1. trigonal TlInVBr₆ (thallium indium vanadium bromide) (P3̄1c): HSE06 sizes of the largest moments within atomic spheres (V) 2.57 μB
2. monoclinic Ba₂CaF₈ (barium calcium fluoride) (Cm): HSE06 sizes of the largest moments within atomic spheres (F) 0.56 μB
3. monoclinic Cs₃VCl₆ (cesium vanadium chloride) (P2₁/c): HSE06 sizes of the largest moments within atomic spheres (V) 1.76 μB
4. Ce2ZrGeN5 (Cmc21): HSE06 sizes of the largest moments within atomic spheres (Ce) 0.85 μB
5. monoclinic FI₆Na₄Ni (Cm): HSE06 sizes of the largest moments within atomic spheres (Ni) 1.56 μB, sizes of the largest moments within atomic spheres (I) 0.26 μB
6. monoclinic Sr₂BiPtO₆ (strontium bismuth platinum oxide) (C2/m): HSE06 sizes of the largest moments within atomic spheres (Pt) 0.47 μB
7. hexagonal BaCF₂MnO₃ (P6₃/m): HSE06 sizes of the largest moments within atomic spheres (Mn) 4.16 μB
8. triclinic YAm₃Ti₄O₁₂ (yttrium americium titanium oxide) (P1): HSE06 sizes of the largest moments within atomic spheres (Am) 5.97 μB, sizes of the largest moments within atomic spheres (Ti) 0.62 μB
9. cubic Cs₂CdMnCl₆ (cesium cadmium manganese chloride) (Fm3̄m): HSE06 sizes of the largest moments within atomic spheres (Mn) 4.49 μB
10. KNaCuF6 (P312): HSE06 sizes of the largest moments within atomic spheres (Cu) 0.53 μB, sizes of the largest moments within atomic spheres (F) 0.14 μB
11. orthorhombic Al₂AsMnO₈ (Cmmm): HSE06 sizes of the largest moments within atomic spheres (Mn) 2.57 μB, sizes of the largest moments within atomic spheres (O) 0.32 μB
12. monoclinic Ca₃CuNi₂O₁₆P₄ (C2/c): HSE06 sizes of the largest moments within atomic spheres (Ni) 1.70 μB, sizes of the largest moments within atomic spheres (Cu) 0.76 μB
13. Ni3VTe2Se2 (Cmm2): HSE06 sizes of the largest moments within atomic spheres (Ni) 0.96 μB, sizes of the largest moments within atomic spheres (V) 0.14 μB
14. tetragonal manganese(II) tungstate (I4̄m2): HSE06 sizes of the largest moments within atomic spheres (Mn) 4.16 μB; vs experiment: MnWO4 (P2/c): ordered moment = 4.6 μB (for Mn, at a low temperature, by neutron powder diffraction, on a polycrystal)
15. NaLi2IrCl8 (P-1): HSE06 sizes of the largest moments within atomic spheres (Ir) 0.95 μB, sizes of the largest moments within atomic spheres (Cl) 0.14 μB
16. orthorhombic BaCr₄La₄O₁₅Ti (Cmmm): HSE06 sizes of the largest moments within atomic spheres (Cr) 2.37 μB